Crystal	Symmetry	Case	Method	Result	measured
monoclinic C4H3Cl2NS	P21/c, no. 14	at 3 GPa	LDA	volume 11.4 Å³ per atom	C4H3Cl2NS (P21/c) at ambient pressure: volume = 15.05 Å³/atom (293 K, diffraction)
tetragonal NiPtAuZn	P4/mmm, no. 123	no spin	r2SCAN	lattice constant a 3.948 Å; lattice constant c 7.257 Å; density 15.15 g/cm³; mean distance to the nearest neighbour 2.654 Å	-
monoclinic AuSnBi	C2, no. 5	-	PBEsol	volume 26.3 Å³ per atom	-
delafossite PdCoO2	R-3m	-	PBEsol+DMFT	largest lasting moment of a d shell in the paramagnet 0.060 μB; largest instantaneous moment of a d shell 1.030 μB; mass enhancement of the quasiparticles 1.224	-
triclinic C20H10N2	P-1, no. 2	-	LDA	mean electron mass 3.01 electron masses	-
orthorhombic Ba2CoCuN2	Pmmm, no. 47	-	HSE06	largest spin moment on one atom 1.759 μB	-
ZrCo4Cu	F-43m	spins parallel	HSE06	net moment 0.99 μB per atom	-
orthorhombic DyRu2BP	Cmcm, no. 63	-	PBEsol	energy of formation -0.72 eV per atom	-